Formula; Space group; Case; measured; Method; Remark; Highest optical phonon frequency at Γ [1/cm]
TiAg2MgS4; I-4, No. 82; -; -; r²SCAN+D3(BJ)-ATM; without LO-TO splitting; 412
Mn2Ge; P6_3/mmc, No. 194; -; -; DFT-r2SCAN; without LO-TO splitting; 278
GaInCu2S4; I-4, No. 82; -; -; PET-OMAD-S (machine-learned potential); without LO-TO splitting; 334
Cu4Ru; I4/mmm, No. 139; -; -; DFT-PBEsol; without LO-TO splitting; 250
RhIrBaO6; P312, No. 149; +1% strain along [0001], no Poisson relaxation; -; DFT-PBEsol; without LO-TO splitting; 676
Be3Zn2S3Se2; R3m; -; -; DFT-r2SCAN; without LO-TO splitting; 609
Sr2Zn4AlGaGe2; Amm2; -; -; DFT-r2SCAN; without LO-TO splitting; 320
Sn2Pb2ZnTe5; Imm2, No. 44; -; -; DFT-r2SCAN; without LO-TO splitting; 135
MoTiGeC3; P3m1, No. 156; -0.8% equibiaxial strain in (0001); -; PET-MAD-S 1.6 (machine-learned potential); without LO-TO splitting; 745
Mg2SiGeAs4; I-4; -; -; DFT-r2SCAN; without LO-TO splitting; 384
Rh3W; P6_3/mmc, No. 194; -; -; DFT-HSE06; without LO-TO splitting; 252
VIr5; Cmmm; -; -; DFT-r2SCAN; without LO-TO splitting; 248
AlInP2; I-42d, No. 122; +3% equibiaxial strain in (001); -; rVV10; without LO-TO splitting; 403
Ag2Hf; P6/mmm, No. 191; -; -; PET-OMat-S (machine-learned potential); without LO-TO splitting; 173
rhombohedral Sb; R-3m, No. 166; +1.5% equibiaxial strain in (10-10); unstrained Sb (R-3m): highest zone-centre phonon 150.8 cm⁻¹ (single crystal, 290 K, femtosecond pump-probe reflectivity); DFT-r2SCAN; without LO-TO splitting; 160
CdRu2Sc3; P4/mmm, No. 123; -; -; DFT-HSE06; without LO-TO splitting; 322
PdZrGe2; P4/nmm, No. 129; -; -; SevenNet-l3i5 (machine-learned potential); without LO-TO splitting; 207
Al2Ga2As3Sb; Cmm2, No. 35; under uniaxial strain of +3% in the [010] direction; -; DFT-HSE06; without LO-TO splitting; 357
Ge2TeSe4S2; C2; -; -; rVV10; without LO-TO splitting; 287
GaRu2Y2; Immm, No. 71; -; -; DFT-HSE06; without LO-TO splitting; 212
V3TiC4; Cmmm; -; -; MACE-MPA-0 (machine-learned potential); without LO-TO splitting; 728
MgGeO3 ilmenite; -; -; highest zone-centre phonon 719 cm⁻¹ (powder, 293 K, Raman spectroscopy); r²SCAN+D3(BJ); without LO-TO splitting; 723
PtZnLa2O6; R-3, No. 148; -; -; DFT-PBEsol; without LO-TO splitting; 650
Pd3PtSr2; R-3m, No. 166; -1.6% equibiaxial strain in (10-10); -; DFT-PBEsol; without LO-TO splitting; 231